| crystal | space group | method | average volume per atom [Å3/atom] | experimental value |
|---|---|---|---|---|
| LiSe4Sn3 | I4/mmm | r2SCAN+rVV10 | 25 | - |
| In7SbSe20 | P1 | r2SCAN+rVV10 | 29 | - |
| LiDy4Se5 | I4/m | r²SCAN | 23 | - |
| InNi4Tm | F-43m | r²SCAN | 14 | volume = 14.25 Å³/atom (diffraction) |
| Sr7CdAl12O24Se2 | R3m | HSE | 17 | - |
| NiV12 | R-3m | r²SCAN | 13 | - |
| Cu2SnTe4Tl2 | Fmm2 | r²SCAN | 29 | - |
| Al2GeS | I-42d | HSE06+D3 | 21 | - |